## MoGaO4 in I41md, (110) surface, 9.2 Å film
MS-PBEl results
magnetic moment: 0.17 μB per atom

## orthorhombic Cu₁₂Ga₃Ge in Fmm2, #42
r2SCAN results
remark: doubtful
energy of mixing from Cu3Ge and Cu3Ga in the Pmmn structure: 0.498 meV/atom

## Li2O in Fm-3m, (311) surface, 5.5 Å film
PBEsol results
electron affinity: 1.39 eV

## orthorhombic Sr₃MgIn(001) surface in Cmcm, #63, thickness t = 5.8 Å
HISS results
work function: 2.68 eV

## Ti2ZrMoSe7Te in Pm
HSE06 results
density of states within about 0.4 eV of the Fermi level: 0.268 states/eV per atom

## monoclinic Sr₂Pt₂InSn₃(010) surface in Cm, #8, thickness t = 11.1 Å
PBEsol results
surface energy: 0.95 J/m²

## tetragonal Pd₉Ag₂Sn in P4/mmm, #123
r2SCAN results
density of states within about 0.4 eV of the Fermi level: 0.793 states/eV per atom

## M-YTaO4 in C2/c, Te substituting for Ta, 1 in 4
PBEsol results
substitution energy: 7.53 eV

## ZrS2 in R-3m, sheet, 2 layers
LDA results
ionization energy: 6.45 eV
experiment: ZrS2 (P-3m1): ionisation energy 6.9 eV (single crystal, (001) face, photoemission threshold)

## rhombohedral Li₂CaPbCl₆ in R3, #146, Mg(Li) (site 2 of 2), 1/8 substitution
r2SCAN+rVV10 results
calculated widest gap near the Fermi level: 3.526 eV
calculated gap between filled and empty levels: 0.839 eV

## monoclinic Zn₂Ga₂N₂SO in Pm, #6
SevenNet-l3i5 (machine-learned potential) results
transverse speed of sound in a polycrystal: 3.028 km/s
elastic Debye temperature: 420.7 K

## cubic VPt₃ in Pm-3m, #221, Nb(Pt), 1/24 substitution
MACE-MPA-0 (machine-learned potential) results
substitution energy: -0.34 eV

## monoclinic KCaBrI₂(010) surface in P2₁/m, #11, thickness t = 9.1 Å
HSE03 results
electron affinity: 2.08 eV

## Mg5NiO6 in C2/m, neutral Mg vacancy (site 1 of 3), 36-atom cell
r2SCAN results
mean outward shift of the defect site's first shell of neighbours: 0.151 Å
largest shift of a host atom: 0.238 Å

## monoclinic niobium tetratelluride in C2/c, #15, Cd(Nb), 1/6 substitution
r2SCAN results
remark: doubtful
substitution energy: 2.28 eV

## θ-Al₂Cu
WC results
density of states within about 0.4 eV of the Fermi level: 0.337 states/eV per atom